Calculated properties

| crystal | space group | case | theory | remark | result | observed |
|---|---|---|---|---|---|---|
| tetragonal CdNbAu2 intermetallic | P4/mmm | - | BEEF-vdW | - | elastic stiffness coefficient c13 92.52 GPa; elastic stiffness coefficient c33 137.4 GPa; elastic stiffness coefficient c44 47.30 GPa; ν_VRH 0.349; polycrystalline P-wave velocity 3.470 km/s; aggregate shear-wave velocity V_S 1.671 km/s | - |
| Cu2SnTe3 | Imm2 | +0.8% biaxial strain in the (001) plane | HSE12s | doubtful | calculated band gap 0.34 eV | - |
| antiperovskite Sr3SnO | Pm-3m | +0.8% uniaxial strain along [001] | HSE06 hybrid DFT | - | average volume per atom 27.4 A^3/atom | - |
| orthorhombic cesium rubidium magnesium bromide CsRb2MgBr5 | Immm | - | r2SCAN+D3(BJ)-ATM | without LO-TO splitting | highest phonon wavenumber at q = 0 (without LO–TO splitting) 242 cm⁻¹ | - |
| monoclinic mercury(II) cyanamide | P21/c | - | rVV10 | - | average volume per atom 15.7 A^3/atom | volume 15.25 Å³/atom (diffraction) |
| tetragonal Sr2MgCu intermetallic | P4mm | on the lattice of Sr2MgAg | HSE06 hybrid DFT | - | DOS within ~0.2 eV of E_F 0.360 states/eV per atom | - |
| tetragonal calcium lutetium aluminum oxide CaLu2AlO | P4/mmm | - | GGA-PBEsol | - | lowest zone-centre optic mode frequency (negative when imaginary) 95.35 cm⁻¹; phonon-limited basal-plane resistivity at 300 K 26.56 μΩ cm; e-ph resistivity at 300 K (I ∥ c) 31.84 μΩ cm; λ_e-ph 0.345; electronic mean free path at T = 300 K 7.558 nm | - |
| orthorhombic radium strontium oxide Ra3SrO4 | Cmmm | - | PET-MAD-S 1.6 (machine-learned potential) | - | bulk elastic modulus 72 GPa | - |
| ZrSiP2 | Pm | - | PET-OMAD-S (machine-learned potential) | - | E_form -0.85 eV atom⁻¹ | - |
| orthorhombic La2RhNi2 intermetallic | Immm | - | PET-OMat-S (machine-learned potential) | - | lowest zone-centre optic mode frequency (negative when imaginary) 75.26 cm⁻¹ | - |
| CaLaTeSe | R3m | - | GGA-PBEsol | - | elastic Debye temperature θ_D 251.2 K | - |
| tetragonal NbRu2Pt intermetallic | P4/mmm | - | GGA-PBEsol | - | lowest zone-centre optic mode frequency (negative when imaginary) 133.1 cm⁻¹; phonon-limited basal-plane resistivity at 300 K 11.44 μΩ cm; e-ph resistivity at 300 K (I ∥ c) 13.37 μΩ cm; λ_e-ph 0.441; electronic mean free path at T = 300 K 8.681 nm | - |
| tetragonal MgTaPd6 intermetallic | P4/mmm | - | LAK | - | DOS within ~0.2 eV of E_F 0.366 states/eV per atom | - |
| tetragonal TiW2Pt2Al3 intermetallic | P4mm | - | r2SCAN+SOC | - | DOS within ~0.2 eV of E_F 0.445 states/eV per atom | - |
| rhombohedral molybdenum sesquioxide | R-3c | +1% uniaxial strain along [11-20] | TASK | - | DOS within ~0.2 eV of E_F 0.132 states/eV per atom | - |
| monoclinic ordered CdS0.5Se0.5 | Cm | - | rev-vdW-DF2 | - | E_form -0.64 eV atom⁻¹ | - |
| Ca2SbI | R-3m | - | HSE06 hybrid DFT | - | average volume per atom 35.2 A^3/atom | - |
| rhombohedral Sr2CuO2I | R-3m | - | r2SCAN meta-GGA | - | arithmetic mean of the Voigt and Reuss shear moduli 20.37 GPa; VRH Young's modulus 53.83 GPa; elastic stiffness coefficient c11 84.17 GPa; elastic stiffness coefficient c12 39.40 GPa; elastic stiffness coefficient c13 29.87 GPa | - |
| tetragonal indium bismuthide | P4/nmm | +0.8% biaxial strain in the (001) plane | GGA-PBEsol | - | strain along the (001) plane normal -1.066 % | - |
| orthorhombic ordered MoSb0.5P0.5 | Pmn21 | - | PET-MAD-S 1.6 (machine-learned potential) | - | lowest zone-centre optic mode frequency (negative when imaginary) 117.1 cm⁻¹ | - |
| rhombohedral K2PbSe2O8 | R-3m | - | HSE06 hybrid DFT | - | calculated band gap 5.30 eV | - |
| monoclinic In3Ga3Sb2P4 | Cm | +1.6% biaxial strain in the (001) plane, other dimensions held | CHGNet 0.3.0+D3(BJ) (machine-learned potential) | - | lowest zone-centre optic mode frequency (negative when imaginary) 20.07 cm⁻¹ | - |
| rhombohedral barium tin nitride BaSn2N2 | R-3m | - | rev-vdW-DF2 | - | elastic stiffness coefficient c44 45.45 GPa; ν_VRH 0.269 | - |
| In2Al2NP3 | Amm2 | -3% biaxial strain in the (001) plane | GFN1-xTB (tight binding) | - | lowest zone-centre optic mode frequency (negative when imaginary) 22.03 cm⁻¹ | - |